Within DFT (PBEsol), tetragonal Ga<sub>2</sub>S<sub>2</sub>Te [I4<sub>1</sub>md] (+2.4% biaxial strain in the (001) plane) is found to have a V/N of 26.0 Å3/atom.
Within SevenNet-l3i5 (machine-learned potential), CsLiTa2O6 [P4/mmm] is found to have a V/N of 13.3 Å3/atom.
Within DFT (r2SCAN), hexagonal Li<sub>2</sub>MgPb [P6<sub>3</sub>/mmc] is found to have a V/N of 22.7 Å3/atom. When Li2MgPb (Fm-3m) is measured, the volume is 19.49 Å³/atom (diffraction).
Within PET-OMAD-S (machine-learned potential), orthorhombic HfZrO<sub>4</sub> [Pban] is found to have a V/N of 11.0 Å3/atom.
Within DFT (PBEsol), cubic Ti<sub>4</sub>C<sub>3</sub>N [Pm-3m] is found to have a V/N of 9.8 Å3/atom.
Within non-SCC DFTB (tight binding), hexagonal SiC [P-6m2] is found to have a V/N of 11.6 Å3/atom. In the lab, SiC (27-layer polytype, R3m) shows a volume of 10.34 Å³/atom (diffraction).
Within r²SCAN+rVV10, Pb2Si4CGe5 [P3m1] (at 3 GPa) is found to have a V/N of 20.5 Å3/atom.
orthorhombic TaOS [Cmmm] (at 8 GPa) was studied in DFT (PBE), where its V/N equals 15.0 Å3/atom.
Within PET-OMAD-S (machine-learned potential), rhombohedral InGaBi<sub>2</sub> [R3m] is found to have a V/N of 34.8 Å3/atom.
orthorhombic TaNbB<sub>2</sub> [Amm2] (+3% uniaxial strain along [100]) was studied in DFT (PBE), where its V/N equals 11.7 Å3/atom.
orthorhombic MgPbZr<sub>2</sub>O<sub>6</sub> [Pmm2] was studied in SevenNet-0 (machine-learned potential), where its V/N equals 14.9 Å3/atom.
Within DFT (PBEsol), LaCu2In [Fm-3m] (-4.5% uniaxial strain along [111]) is found to have a V/N of 19.2 Å3/atom. Measurements on unstrained LaCu2In (Fm-3m) find a volume of 20.04 Å³/atom (diffraction).